DFT results

compound  space group  system  theory  remark  result
schafarzikite-type MnSb2O4(110) slab  -  -  PET-MAD, on structures that it relaxed and DFT didn't  on (110), next to Mn  dissociative adsorption barrier of gas-phase H2 (MLIP, on MLIP-relaxed structures) 0.416 eV; H2 dissociation barrier from the adsorbed state, with energies and relaxed structures from a machine-learned interatomic potential 1.23 eV; energy of the H2 dissociation transition state, optimised and evaluated with a machine-learned interatomic potential 0.42 eV; H2 dissociation final-state energy EFS (adjacent fragments, ML potential energies and geometries) -0.70 eV
silicon disulfide  #14  -  r2SCAN+rVV10  -  hydrogenic donor binding energy 280.5 meV; aB* of a hydrogen-like donor 4.6 Å; ε_static (point-charge screening) 5.6
Zr4BN2(101) slab  #12  -  r2SCAN meta-GGA  -  E_vac − EF 3.40 eV
magnesium orthovanadate  #64  Si substitutional on vanadium  the study of a defect in DD-RSH-CAM (with r2SCAN's lattice and size correction)  -  EC − ED (DD-RSH-CAM) 5.15 eV; defect acceptor ionization energy EA − EV from DD-RSH-CAM 2.86 eV; min(ET − EV, EC − ET) for the deepest defect level in DD-RSH-CAM 2.86 eV
Ba2Nb2O7  #12  neutral O-site vacancy, oxygen-rich environment  r2SCAN meta-GGA  -  formation enthalpy 5.82 eV
TaV2C2  #166  -  r2SCAN meta-GGA  -  ΔEf -0.59 eV atom⁻¹
Sr6NbO8  #225  -  r2SCAN meta-GGA  -  V/N 17.2 A^3/atom
MnGe(BO3)2  #148  -  r2SCAN+U  -  maximum on-site magnetic moment 4.33 μB; spontaneous magnetization 0.00 T; energy gain of the FM state over the most stable alternative spin configuration -1 meV per magnetic atom
Bi2Mg4O9  P-3c1  interstitial S  r2SCAN meta-GGA  -  binding energy Eb of one inserted S atom -0.51 eV; change in cell volume induced by one extra sulfur atom 33.4 Å3; change in total magnetization of the cell upon insertion of one S atom 2 μB
KCuSe4(011) slab  #19  -  r2SCAN+rVV10  -  surface energy 0.30 J/m^2
LiYZn17  R3m  -  r2SCAN meta-GGA  -  bulk elastic modulus 85 GPa
Tm4PtGe3  Pmm2  -  r2SCAN meta-GGA  -  bulk elastic modulus 96 GPa
MgGaAlO4  #91  Mg self-interstitial  the study of a defect (r2SCAN, against HSE06's band edges, with one trapped carrier's self-interaction removed)  -  formation energy of the defect with the Fermi level at mid-gap, under growth conditions that favour it 2.52 eV; formation energy of the interstitial with the Fermi level at midgap, referenced to the pure element 0.25 eV
Cs2AgF4  #64  -  r2SCAN meta-GGA  -  G-modulus 12 GPa; tensile modulus 31 GPa
ZnBeO2  #122  -  a hybrid's calculation of manganese's light (HSE06 ΔSCF on r2SCAN+U's structure, scaled to measurement)  -  emission energy Eem of Mn²⁺ 2.197 eV
Na2Zn2W2O9  #165  -  the study of doping limits (r2SCAN, against HSE06's band edges)  -  EF − EV at the p-type doping limit 1.99 eV
YTa2N4  Cmcm  -  r2SCAN meta-GGA  -  G-modulus 165 GPa; tensile modulus 410 GPa
ScNi4Au(111) slab  #216  -  r2SCAN meta-GGA  -  hydrogen adsorption energy calculated with the r²SCAN functional -0.792 eV; energy of adsorption of CO (r²SCAN meta-GGA) -2.22 eV; E_ads(H) − E_ads(CO) (r²SCAN) 1.42 eV
(NH4)8(TeBr6)3(TeIBr5)  P4mm  -  HSE06+D3  -  calculated electronic band gap 2.22 eV
zinc blende beryllium sulfide  #216  -  DD-r2SCANH  -  excess of the smallest direct bandgap over the fundamental bandgap at the DD-r2SCANH level 2.80 eV
LaSb3Se6  P21/m  (100) surface  r2SCAN meta-GGA  -  surface energy 0.14 J/m^2
PdCd8Sn7Sb8As8  P1  -  r2SCAN+rVV10  -  magnetic moment per atom 0.00 μB/atom
Nb3Mo(221) slab  #223  -  r2SCAN meta-GGA  -  E_vac − EF 3.80 eV
Mn4Ni15Sb  P4/mmm  (001) surface  r2SCAN meta-GGA  -  hydrogen adsorption energy calculated with the r²SCAN functional -0.43 eV; oxygen adsorption energy calculated with the r²SCAN functional 0.77 eV; E_ads(H) − E_ads(O) (r2SCAN) -1.20 eV
Sr8Mn15CdSb16  #8  -  r2SCAN+rVV10  -  ΔEf -0.66 eV atom⁻¹
BaAu2S2  I41/amd  -  r2SCAN+rVV10  -  bulk elastic modulus 42 GPa
AgCd2AlSe4  #121  -  HSE06 hybrid DFT  -  ΔEf -0.77 eV atom⁻¹
In2GeS(110) slab  #122  -  r2SCAN+rVV10  -  VBM depth below vacuum 5.01 eV
Ba4SnRu3O12  R-3m  (01-12) surface, on: anion  r2SCAN meta-GGA  -  H adsorption energy at an anion site -0.80 eV
Ni4GeAs(114) slab  #62  slab: large  r2SCAN meta-GGA  -  hydrogen adsorption energy calculated with the r²SCAN functional -0.73 eV; nitrogen adsorption energy calculated with the r²SCAN functional 0.32 eV; E_ads(H) − E_ads(N) (r2SCAN) -1.049 eV
BaSeO3  P21/m  -  optB86b-vdW  -  magnetic moment per atom 0.00 μB/atom
calcite-type aluminum orthoborate  -  -  QSGW  -  QSGW direct band gap 11.15 eV